| Formula | Symmetry | System | measured | Method | Remark | Result |
|---|---|---|---|---|---|---|
| tetragonal Ir3PtGa4 | No. 123 | - | - | LDA | doubtful: it includes the strain energy of another functional's geometry | heat of formation -0.44 eV per atom |
| rhombohedral HgIn4As4S | No. 160 | - | - | HSE12s | - | computed Eg (direct) 0.401 eV |
| B2 MnPd | No. 221 | under biaxial strain of +2.4% in the (001) plane | - | HSE | not the ground state; without LO-TO splitting | highest optical phonon frequency at Γ 193 cm⁻¹ |
| rhombohedral PdAu2Sn4 | No. 166 | - | - | HISS+SOC | - | volume 22.5 Å3/atom |
| CaF2-type platinum dialuminide | - | - | volume 17.20 Å³/atom (diffraction) | HSE | - | volume 17.2 Å3/atom |
| orthorhombic MgRuGa | No. 47 | under biaxial strain of +2.4% in the (100) plane | - | optB88-vdW | - | average DOS within approximately ±0.2 eV of the Fermi level 0.684 states/eV per atom; average Fermi velocity 4.091 10⁵ m/s; strain energy 8.286 meV atom⁻¹; average in-plane stress (σxx + σyy)/2 (tensile > 0) 2.870 GPa |
| LaScO2S | P4mm | - | - | r²SCAN | - | birefringence (ne − no) -0.029 |
| orthorhombic TiGa | No. 38 | - | - | PET-MAD-S 1.6 (machine-learned potential) | - | volume 15.5 Å3/atom |
| tetragonal RuRh3Pt4 | No. 123 | - | - | PET-OMAD-S (machine-learned potential) | - | heat of formation 0.14 eV per atom |
| orthorhombic MoGaO4 | No. 65 | - | - | LDA | - | volume 10.2 Å3/atom |
| monoclinic CrCoNi3 | No. 8 | - | - | GGA-PBEsol | - | formation energy referenced to the I4/m phases of CrCo4 and CrNi4 16.64 meV atom⁻¹; isotropic Poisson ratio (VRH) 0.281; longitudinal wave velocity of the polycrystalline aggregate 6.667 km s⁻¹; polycrystalline shear wave velocity 3.682 km s⁻¹; ΘD (elastic) 559.3 K |
| RbLi2Sb | R-3m | - | - | HSE | - | computed Eg (direct) 1.087 eV |
| trigonal Ti3S4Te2 | No. 156 | using the Zr3S4Te2 cell parameters | - | r2SCAN+D3(BJ) | - | mean NN distance 2.552 angstrom; mean radius of the first coordination shell around the titanium site 2.476 angstrom |
| rhombohedral cesium dichlorobromide | No. 166 | - | - | r²SCAN | - | volume 33.6 Å3/atom |
| orthorhombic LaGeNO2 | No. 74 | - | - | mBJ | - | electron band mass 0.54 m0 |
| trigonal BaCo2O6 | No. 162 | - | - | r²SCAN | - | heat of formation -1.42 eV per atom |
| monoclinic magnesium acetylide | No. 12 | - | - | r2SCAN-L | - | volume 11.9 Å3/atom |
| monoclinic PbCdSn2Se4 | No. 10 | under biaxial strain of +1.6% in the (001) plane | - | PET-OMAD-S (machine-learned potential) | - | strain energy 2.281 meV atom⁻¹; average in-plane stress (σxx + σyy)/2 (tensile > 0) 0.904 GPa |
| tetragonal ordered Cd0.25Zn0.75Se | No. 115 | - | Cd0.25Zn0.75Se (alloy, F-43m): band gap 2.46 eV (film, 15 K, photoluminescence) | LDA | - | computed Eg (direct) 0.910 eV |
| Pb3GeS3Se | R3m | - | - | r²SCAN | - | volume 25.7 Å3/atom |
| trigonal Ba2SrS3 | No. 164 | - | - | r²SCAN | - | a 4.449 angstrom; c-axis lattice parameter 10.93 angstrom; density 4.063 g cm⁻³; mean NN distance 3.131 angstrom |
| WHfSi2 | P21/m | - | - | GGA-PBEsol | - | lowest optical-branch frequency at the BZ center (negative for an imaginary mode) 97.24 cm⁻¹; electron-phonon coupling constant λ 0.365; electron mean free path at room temperature 6.966 nm |
| orthorhombic AuSn2 | No. 58 | - | AuSn2 (ε, orthorhombic, Pbca): formation enthalpy -42.5 kJ/mol, or -0.147 eV/atom | rev-vdW-DF2 | doubtful: it includes the strain energy of another functional's geometry | heat of formation -0.07 eV per atom |
| MoGeO2 | C2/m | - | - | LDA | doubtful | average DOS within approximately ±0.2 eV of the Fermi level 0.337 states/eV per atom |